Simulation summary

formula, symmetry, case, functional, remark, result, lab value
ScZr4TiSi4, P4/m, -, PET-OMat-S (machine-learned potential), without LO-TO splitting, top zone-centre optical mode 401 1/cm, -
ordered MgSiP0.5Sb1.5, "C2, no. 5", -, SevenNet-l3i5 (machine-learned potential), -, bulk modulus B0 49 GPa, -
Ba2LaTaO6, C2/m, -, rev-vdW-DF2, -, theoretical E_gap 3.64 eV, -
Pd3Co, "P4/mmm, no. 123", -1% equibiaxial strain in (001), HSE06 hybrid DFT, -, density of states N(E) averaged over approximately EF ± 0.2 eV 0.322 states/eV per atom; near-EF spin polarization -31.69 %; largest local magnetic moment (spin contribution) 2.501 Bohr magnetons; ΔE vs. the undeformed cell 0.381 meV atom⁻¹; average in-plane stress (tensile positive) -1.992 GPa, "unstrained Pd3Co (alloy, Fm-3m): ordered moment 2 μB (for Co, neutron diffuse scattering)"
Cu3Rb2KAsP, "R3m, no. 160", -, HSE06 hybrid DFT, -, ΔHf -0.37 eV/atom, -
Zn2SrF6, "P-31m, no. 162", under uniaxial strain of +2% in the [1-100] direction, r2SCAN meta-GGA, -, cell volume per atom 14.2 Å³ per atom, -
AuAsS, "Pnma, no. 62", -, DFT (PBEsol), without LO-TO splitting, top zone-centre optical mode 349 1/cm, -
SrCaAuSb, F-43m, +1.5% uniaxial strain along [100], DFT (PBEsol), -, cell volume per atom 27.4 Å³ per atom, -
RuY, "Pm-3m, no. 221", -, r2SCAN meta-GGA, -, ΔHf -0.31 eV/atom, -
Au4Si, "I-42m, no. 121", under uniaxial strain of -3% in the [110] direction, DFT (PBEsol), -, softest optical mode frequency at q = 0 (negative if unstable) 29.95 1/cm, -
Ni4Pt3Co, "P4/mmm, no. 123", -, DFT (PBEsol), -, bulk modulus B0 247 GPa, -
Rb2CAs2, "C2/m, no. 12", -, PET-OMat-S (machine-learned potential), -, softest optical mode frequency at q = 0 (negative if unstable) 14.87 1/cm, -
LiTlMoF6, P312, -, DFT (PBEsol), -, net spin moment 0.22 μB/atom, -
ordered CdSe0.5Te0.5, "I-42d, no. 122", -, r2SCAN meta-GGA, -, ΔHf -0.65 eV/atom, -
Cu4RhMo, "F-43m, no. 216", -, DFT-LDA, -, density of states N(E) averaged over approximately EF ± 0.2 eV 0.786 states/eV per atom, -
ordered PbSi0.5Ge0.5C, "P3m1, no. 156", -, PET-MAD-S 1.6 (machine-learned potential), -, shear modulus (VRH average) 26.49 GPa; isotropic Young's modulus in the Voigt–Reuss–Hill (VRH) scheme 68.52 GPa; elastic modulus C11 155.2 GPa; elastic modulus C12 52.15 GPa; elastic modulus C13 9.10 GPa; elastic modulus C33 84.50 GPa, -
RbTaSI4, C2, -, optB88-vdW, -, softest optical mode frequency at q = 0 (negative if unstable) 46.78 1/cm, -
ordered AlAs0.5Sb0.5, "P3m1, no. 156", -, r2SCAN meta-GGA, -, directionally averaged hole effective mass (harmonic mean) 0.262 m₀, -
Mg2BaO3, "Immm, no. 71", -, DFT (PBEsol), without LO-TO splitting, top zone-centre optical mode 518 1/cm, -
ordered InSe0.5S0.5, "R3m, no. 160", -, PET-OMAD-S (machine-learned potential), -, elastic modulus C44 18.92 GPa; Poisson's ratio (Voigt–Reuss–Hill average) 0.291; longitudinal wave velocity of the polycrystalline aggregate 3.528 km/s; shear sound speed (polycrystalline) 1.914 km/s; Debye temperature derived from elastic moduli 219.9 K, -
Al5Bi2AsSb2, R3m, -, PET-OMAD-S (machine-learned potential), without LO-TO splitting, top zone-centre optical mode 331 1/cm, -
ZnCoRhTa, "I-4m2, no. 119", -, DFT (PBEsol), -, Debye temperature derived from elastic moduli 368.9 K, -
Ni2ZrAs2, "I4/mmm, no. 139", -, MS-PBEl, -, density of states N(E) averaged over approximately EF ± 0.2 eV 0.502 states/eV per atom, -
Zn4SnS5, "Imm2, no. 44", -, HSE06 hybrid DFT, without LO-TO splitting, top zone-centre optical mode 328 1/cm, -
KSnFI2, P21/m, -, rVV10, -, softest optical mode frequency at q = 0 (negative if unstable) 32.64 1/cm, -
OsLiCl6, "P-1, no. 2", -, DFT (PBEsol), doubtful: the gap is so narrow that the bands may be inverted, effective mass of electrons 1.24 m₀, -
AuCuGa2Te2Se2, C2, -, r2SCAN meta-GGA, -, theoretical E_gap 0.00 eV, -
ordered In0.8Ga0.2As0.8Sb0.2, "I-4m2, no. 119", -0.75% equibiaxial strain in (001), PBE0, -, theoretical Eg (direct) 0.769 eV, -
ZrPSe, "Immm, no. 71", -, DFT-LDA, -, cell volume per atom 18.2 Å³ per atom, -
Ag3H2F, "Immm, no. 71", external pressure of 1.5 GPa, HSE06 hybrid DFT, -, softest optical mode frequency at q = 0 (negative if unstable) -120.9 1/cm, -
AgAu3, "Cmmm, no. 65", -, DFT (PBEsol), -, ρ(300 K) 2.6 μΩ·cm, -
AgCuGa2Se4, I-42m, -, HSEsol, -, theoretical Eg (direct) 0.714 eV, -